Simulation summary

r2SCAN+rVV10 gives L12 Ni3Mn [Pm-3m] an E_f of -0.2 eV per atom.
PBEsol gives AlIn4P3As2 [R3m] an E_f of -0.2 eV per atom.
PBE predicts that NiCo2Fe [Cmmm] has an E_f of 0.0 eV per atom.
MACE-MPA-0 (machine-learned potential) gives HfSiO4 (hafnium silicate) [P2_1] an E_f of -3.2 eV per atom. Measurements on HfSiO4 (I41/amd) find a formation enthalpy of -2050 kJ/mol (powder, 298 K, drop solution calorimetry).